compound; symmetry; case; observed; functional; remark; result
GeSi₂; Fmmm; Ge-site Ga (next to 2 Ge and 2 Si), 1 in 12; -; PET-MAD-S 1.6 (machine-learned potential); -; substitution energy 0.1 eV
CsNa₂RbS₂; P4mm; -; -; HSE06; -; "theoretical widest gap near the Fermi level 3.372 eV; theoretical gap between filled and empty levels 3.372 eV"
BiInSb₆Te₁₂; P1; Sb-site Cd (site 4 of 6), 1 in 12; -; LDA; doubtful: it includes the strain energy of another functional's geometry; substitution energy -0.1 eV
Mo₁₁V; Immm; (001) surface, 6.6 Å film; -; HSE06; -; work function 4.9 eV
RhGe; Pnma; (001) surface, 9.7 Å film; -; PBEsol; -; work function 4.6 eV
GaIrMn₂; P4/mmm; Ga-site Ge, 1 in 8; -; BEEF-vdW; "not the ground state; doubtful: the average over energy may be far from the value at the Fermi level itself, and can even change the other way"; "density of states within about 0.4 eV of the Fermi level 0.831 states/eV per atom; spin polarisation near the Fermi level 1.82 %"
ordered GaTe₀.₃₇₅Se₀.₆₂₅; Cm; sheet, 1 layer; -; rVV10; doubtful; electron affinity 4.5 eV
As₅Ca₂Ir₈La₂P₃; Imm2; -; -; PET-OMat-S (machine-learned potential); -; volume 19 Å³/atom
CaGeZn; P6̄m2; (112̄0) surface, 8.4 Å film; -; vdW-DF3-opt2; -; work function 3.8 eV
chalcopyrite CuGaSe2; I-42d; Fe substituting for Ga, 1 in 8; -; r2SCAN+rVV10; -; substitution energy 1.0 eV
ordered GaAs₀.₅Sb₀.₅; Pmn2₁; Ga-site Fe (next to 1 As and 3 Sb), 1 in 16; -; r2SCAN; -; substitution energy 1.7 eV
InPd₃; Pmmn; -; InPd3 (I4/mmm): formation enthalpy -212.6 kJ/mol (powder, 320 K, liquid-tin solution calorimetry); r2SCAN; -; formation energy -0.5 eV/atom
AlB₂Cr₂ MAB phase; -; (100) surface, 7.3 Å film; -; PBEsol; -; work function 4.3 eV
HfO₉Sr₃V₂; P3̄m1; vanadium-site Cr, 1 in 4; -; r2SCAN; -; "lattice constant a 5.555 Å; lattice constant c 6.810 Å; mean distance from the doped site to its 6 nearest neighbours 1.962 Å; change in volume per atom 0.005 %"
AlMo₄S₈; I4̄m2; -; -; LDA; -; theoretical band gap 0.0 eV
Ta7Se12; C2/m; sheet, 2 layers; -; HISS; -; work function 5.8 eV